{"formula": "PbSnTe2", "sg": "R-3m", "xc": "DFT-HSE06", "theoretical lowest direct bandgap [eV]": 0.71}
{"formula": "RbBePS4", "sg": "I-4", "xc": "r2SCAN+rVV10", "theoretical lowest direct bandgap [eV]": 3.35}
{"formula": "HgI2", "sg": "C2/m", "xc": "DFT-HSE06", "theoretical lowest direct bandgap [eV]": 3.14, "experiment": "HgI2 (P42/nmc): band gap 2.13 eV (300 K)"}
{"formula": "α-tellurium(IV) oxide", "sg": "P4_12_12", "xc": "DFT-HSE06", "theoretical lowest direct bandgap [eV]": 4.22, "experiment": "smallest direct gap 3.79 eV (alpha-TeO2 (paratellurite), powder, diffuse reflectance spectroscopy)"}
{"formula": "Bi4Te3S3", "sg": "Pm", "xc": "DFT-PBE", "theoretical lowest direct bandgap [eV]": 0.78, "experiment": "Bi2Te1.5S1.5 (alloy, R-3m): band gap 0.2 eV (ARPES at 10-80 K)"}
{"formula": "Cu2ZrCl6", "sg": "P-3", "xc": "HSE06+D3", "theoretical lowest direct bandgap [eV]": 3.15, "density [g/cc]": 3.55}
{"formula": "SrSiAsP", "sg": "I212121", "xc": "DFT-HSE06", "theoretical lowest direct bandgap [eV]": 1.71}
{"formula": "lead polonide", "sg": "Fm-3m", "xc": "DFT-HSE06", "theoretical lowest direct bandgap [eV]": 0.65}